triclinic SbOF3 (P-1) by r²SCAN+D4 → ΔHf -2.12 eV/atom
cubic Be2CuPt (Fm-3m) by DFT-PBEsol → calculated band-gap energy 0.00 eV
CsAg3S2 (P-3m1) by DFT-HSE06 → calculated band-gap energy 2.90 eV
monoclinic strontium selenite (P2_1/m) by r²SCAN+rVV10 → bulk modulus 63 GPa
rhombohedral samarium oxide (R-3c) by DFT-HSE06 (remark: 4f levels left out) → calculated band-gap energy 5.47 eV [measured: Sm2O3 (phase not stated): band gap 4.9 eV]
cubic AuTcTi2 (Fm-3m) by DFT-r2SCAN → bulk modulus 189 GPa
RbMn4AsTe3 (Amm2) by r²SCAN+rVV10 → ΔHf -0.66 eV/atom
rhombohedral manganese sulfide (R-3m) by r²SCAN+rVV10 → ΔHf -1.02 eV/atom [measured: MnS (Fm-3m): formation enthalpy -214 kJ/mol (298 K, thermochemical tables)]